formula & symmetry & system & functional & calculated minimum direct energy gap [eV] & experiment \\
\hline
Pb$_4$SnS$_3$Se$_2$ (010) & #44 & 11.9 Å film & HSE06 & 1.587 & - \\
CdZn$_3$Te$_4$ (010) & #8 & 10.9 Å film & HSE06 & 2.403 & - \\
ZrTaN$_3$ (100) & #62 & 11.4 Å film & r2SCAN+rVV10+SOC & 0.590 & - \\
CdHgOSe (100) & #29 & 10.0 Å film & r2SCAN+rVV10 & 0.756 & - \\
BeGeN$_2$ (010) & #33 & 14.8 Å film & r2SCAN+rVV10 & 2.989 & bulk BeGeN2 (Pmc21): band gap = 4.9 eV (powder, diffuse reflectance) \\
Cd$_3$S$_2$Se (010) & #9 & 7.3 Å film & HSEsol & 2.371 & - \\
RaPbTeO$_6$ (11$\bar{2}$0) & #149 & 8.3 Å film & HSE12s & 3.375 & - \\
KGeTe3 & P-1 & (001) surface, 6.5 Å film & r2SCAN+rVV10 & 0.506 & - \\
CdHgZnSe3 & Cm & (010) surface, 8.4 Å film & SCAN+rVV10 & 1.386 & - \\
MgCd$_4$O$_5$ & - & film with its surfaces parallel to the (001) planes, about 9 Å thick, with Ca for the outermost Cd & r2SCAN & 2.333 & - \\
CsKAgSb & #40 & - & MS-B86bl & 1.548 & - \\
SbP$_5$ (001) & #11 & 5.4 Å film & HSE06 & 1.199 & - \\